Calculated properties

Compound & Symmetry & Case & Theory & Calculated band gap [eV] & measured \\
\hline
Cd4SSe2Te & Pmm2 & at a pressure of 2 GPa & HSE06@PBE & 1.20 & - \\
RhAgCu5Al & Pmm2 & applied [010]–[001] shear of +1.12% & r2SCAN meta-GGA & 0.00 & - \\
In4BiAs2 & P1 & - & BEEF-vdW & 0.00 & - \\
Zn4SSe2Te & C222 & - & HSE06 hybrid DFT & 2.31 & - \\
La2NiSnO6 & P4/mmm & at 6 GPa & AM05 & 0.00 & - \\
Ti3Cu2AgS8 & R-3m & - & HSE06 hybrid DFT & 0.00 & - \\
Ba2RuCoO6 & Fm-3m & - & MVS & 0.00 & - \\
BaNiO3 & P63mc & +0.75% (0001) biaxial strain & GGA-PBEsol & 1.12 & - \\
α-N & Pa-3 & - & r²SCAN+D3(BJ) & 8.09 & N2 (Pa-3): optical gap = 8.5 eV (film, 6 K, VUV absorption) \\
Ti5In4 & I4/mmm & applied [100]–[001] shear of +4.5% & r2SCAN meta-GGA & 0.00 & - \\
HfNb4CN4 & R3m & - & SCAN+rVV10 & 0.00 & - \\
C6H6AlIO2 & P-1 & - & HSE03 & 3.81 & - \\
AuInSnTe4 & I-4 & - & r²SCAN+rVV10 & 0.55 & - \\
double perovskite Ba2FeMoO6 & Fm-3m & - & GGA-PBEsol & 0.00 & - \\
PbMg2O3 & Immm & - & SCAN0 & 3.59 & - \\
ordered Mg0.5Hg0.5Te & Pmn21 & +1.5% uniaxial deformation along [010] & r2SCAN meta-GGA & 0.94 & - \\